[DFT (PBEsol)] TaNbN2 (11-20) surface in P-6m2, hexagonal, 8.9 Å slab: density of states within about 0.2 eV of the Fermi energy = 0.365 states/eV per atom
[DFT-LDA] Si2GeSn in P3m1, trigonal, C substitutional on Ge (next to 1 Si and 3 Sn), 1 of 8 replaced: density of states within about 0.4 eV of the Fermi energy = 0.094 states/eV per atom
[DFT (r2SCAN)] Cu3SSe2 in Cmcm, orthorhombic, Cl substitutional on Se, 1 of 12 replaced: density of states within about 0.4 eV of the Fermi energy = 0.437 states/eV per atom
[DFT (PBE)] AgCuAs2S2 in Pmn21, orthorhombic: density of states within about 0.4 eV of the Fermi energy = 0.097 states/eV per atom
[DFT (PBEsol)] MgMnTe2 in P3m1, trigonal, neutral Te-site vacancy (site 6 of 6), 36-atom simulation cell: mean radial displacement of the defect's first coordination shell (positive outward) = -0.529 Å, maximum host-atom displacement Δr_max = 0.776 Å
[DFT (PBEsol)] V2MoRu in Fm-3m, cubic, neutral Mo-on-Ru antisite, 32-atom simulation cell: density of states within about 0.4 eV of the Fermi energy = 0.583 states/eV per atom
[DFT (PBE)] spinel CdGa2O4 in Fd-3m, Pb substituting for Ga, 1 in 8: lattice parameter along the a axis = 8.884 Å, mean dopant–neighbour distance over the 6 closest atoms = 2.309 Å, ΔV_atom/V_atom = 4.494 %
[DFT (PBE)] B2 FeRh in Pm-3m, (110) surface, 10.6 Å film: workfunction = 4.8 eV
[DFT (PBE)] In3Al2P3As2 in Cm, neutral As vacancy (next to 4 Al), 30-atom cell: mean radial displacement of the defect's first coordination shell (positive outward) = -0.176 Å, maximum host-atom displacement Δr_max = 0.321 Å
[PET-OMAD-S (machine-learned potential)] Pb6SnSe7 in I4/mmm, tetragonal, neutral Se-site vacancy (site 2 of 4), 28-site supercell, all Δμ = 0 relative to the elemental phases: formation energy = 1.9 eV
[DFT-LDA] SnGe3Se2Te2 in R3m, rhombohedral, neutral Ge-on-Te antisite (3-fold site), 32-site supercell, all Δμ = 0 relative to the elemental phases (remark: doubtful: it includes the strain energy of another functional's geometry): formation energy = 1.6 eV
[HSE06@PBE] Mg2SnSiN4 in I-4, tetragonal: theoretical largest E_g near the Fermi energy = 3.547 eV, theoretical gap between the highest occupied and lowest unoccupied levels = 3.547 eV
[PET-OMAD-S (machine-learned potential)] InAlP2 in P3m1, trigonal: cell volume per atom = 23 Å³ per atom
[DFT (PBE)] Al3N2P (100) surface in Imm2, orthorhombic, 6.7 Å slab: surface energy per unit area = 1.1 J/m²
[HSE03] Ag4TiS4 (100) surface in I-42m, tetragonal, 11.8 Å slab: ionisation energy = 6.1 eV
[DFT (PBEsol)] Ti6CN5 in P-1, triclinic, neutral Ti-site vacancy (next to 2 C and 4 N), 24-site supercell, all Δμ = 0 relative to the elemental phases: formation energy = 5.1 eV
[PBE+D3(BJ)] KB3H3 in Fm-3m, cubic: average electronic part of the relative permittivity = 2.903, orientationally averaged refractive index in the long-wavelength limit = 1.704, birefringence (n_e − n_o) = 0.000
[r²SCAN+rVV10] KCNS (010) surface in Pbcm, orthorhombic, 16.4 Å slab: surface energy per unit area = 0.3 J/m²
[PBE+U] VO2(R), (100) facet, 4.6 Å slab (remark: doubtful: the cells may be in different spin or electronic states, so their differences needn't come from the stated change): density of states within about 0.2 eV of the Fermi energy = 0.220 states/eV per atom
[SCAN] AlBN2 in Pmc21, orthorhombic: theoretical band-gap energy = 4.6 eV
[DFT-LDA] TiMoN2 (11-20) surface in P-6m2, hexagonal, 7.1 Å slab: surface energy per unit area = 2.7 J/m²
[DFT (r2SCAN)] VW3Ge2Si6 in C2/m, monoclinic, As substitutional on Si (next to 1 Ge, 4 Si, 3 V and 2 W), 1 of 18 replaced (remark: doubtful: it includes the strain energy of another functional's geometry): energy of substitution = 0.5 eV
[hybrid DFT (HSE06)] GeSiO4 in C2, monoclinic, N substitutional on O (site 2 of 5), 12.5% N substitution (remark: doubtful): theoretical largest E_g near the Fermi energy = 2.945 eV
[DFT (PBEsol)] ZrHf3N4 in C2/m, monoclinic: theoretical density = 12.38 g/cm^3, average distance from each atom to its closest neighbor = 2.238 Å, lattice parameter along the a axis = 10.58 Å, lattice constant b = 3.182 Å, c-axis lattice parameter = 5.524 Å, lattice parameter β (conventional cell) = 100.1 °
[DFT (PBE)] fcc Co: density of states within about 0.2 eV of the Fermi energy = 1.169 states/eV per atom, ⟨v_F⟩ = 3.758 10⁵ m/s, spin polarization near the Fermi level = -73.74 %, largest atomic spin magnetic moment = 1.741 μ_B; vs experimental value: Co (cubic close-packed (fcc), nanocrystalline, Fm-3m): ordered moment = 1.8 μB (film, 21.6 nm, for Co, 300 K, SQUID magnetometry)
[PET-MAD-S 1.6 (machine-learned potential)] TiS2, P substitutional on S in a sheet, 1 of 24 replaced: energy of substitution = 2.3 eV
[DFT (PBE)] Mo5Ge3 in I4/mcm, As substituting for Ge (next to 2 Ge and 8 Mo), 16.7% As: lattice parameter along the a axis = 9.872 Å, c-axis lattice parameter = 5.010 Å, mean dopant–neighbour distance over the 10 closest atoms = 2.654 Å, ΔV_atom/V_atom = 0.075 %
[DFT (PBE)] NaFeAs in P4/nmm, tetragonal, W substitutional on Na, 1 of 8 replaced: lattice parameter along the a axis = 3.907 Å, c-axis lattice parameter = 7.055 Å, mean dopant–neighbour distance over the 9 closest atoms = 2.625 Å, ΔV_atom/V_atom = -1.302 %
[MACE-MPA-0 (machine-learned potential)] SnSe2 in I41/amd, tetragonal, Bi substitutional on Sn, 1 of 8 replaced: energy of substitution = 0.5 eV
[WC] K2BrI in P4/mmm, (110) surface, 8.9 Å film: surface energy per unit area = 0.2 J/m²
[hybrid DFT (HSE06)] SnGeSb2TeSe4 in Cm, monoclinic (remark: doubtful: it includes the strain energy of another functional's geometry): mixing enthalpy with respect to Cm SnGeSb2Te5 and Cm SnGeSb2Se5 = 5.523 meV/atom
[HSEsol] TiGeO4 in Cmmm, (010) surface, 13.0 Å film: theoretical band-gap energy = 2.8 eV